Calculated properties

Formula & Symmetry & System & Functional & Remark & Result & observed \\
\hline
Br2Hg & - & isolated sheet & DFT-LDA & doubtful & hole conductivity effective mass (directional harmonic mean) 0.901 m_e & - \\
LaMgTl & P-62m & uniaxial strain ε = -1.6% along [11-20] & DFT (PBEsol) & - & a-axis length 7.738 Å; c-axis length 4.810 Å; mass per unit volume 7.416 g cm⁻³; average nearest-neighbor distance 3.079 Å; minimum first-shell distance around Mg 2.963 Å; maximum distance from Mg to its first-shell neighbors 3.757 Å & unstrained LaMgTl (P-62m): a = 7.813, c = 4.778 Å (diffraction) \\
LiMn2NiSb2 & R3m & - & DFT (PBEsol) & - & formation energy from the elements 0.01 eV/atom & - \\
BiF4K & R-3m & - & DFT (PBEsol) & doubtful & hole conductivity effective mass (directional harmonic mean) 4.566 m_e & - \\
RhFe4 & R-3m & - & PET-OMat-S (machine-learned potential) & - & minimum optical phonon frequency ω_min at the Γ point (imaginary modes negative) 79.16 cm^-1 & - \\
Co6Fe7Ni & P2/m & ε_biax = +0.5% in the (001) plane & PET-OMat-S (machine-learned potential) & - & V/N 11.5 Å³/atom & - \\
CoFe2Ni2Pt3 & Pmmm & - & DFT (PBEsol) & - & formation energy from the elements -0.17 eV/atom & - \\
ordered HgS0.5Te0.5 & R-3m & at 3 GPa & CHGNet 0.3.0 (machine-learned potential) & - & V/N 24.3 Å³/atom & - \\
Cd4Se3S & P-43m & - & Stillinger-Weber (force field) & - & minimum optical phonon frequency ω_min at the Γ point (imaginary modes negative) 105.8 cm^-1 & - \\
Ge2Si & P3m1 & uniaxial strain ε = +0.75% along [11-20] & GFN1-xTB (tight binding) & - & theoretical band-gap energy 0.18 eV & - \\
Hf2KO6Sc & Amm2 & at 7.5 GPa & DFT (PBE) & - & V/N 13.3 Å³/atom & - \\
InLi3 & Fm-3m & - & DFT (PBEsol) & without LO-TO splitting & ω_max(Γ) 360 cm^-1 & - \\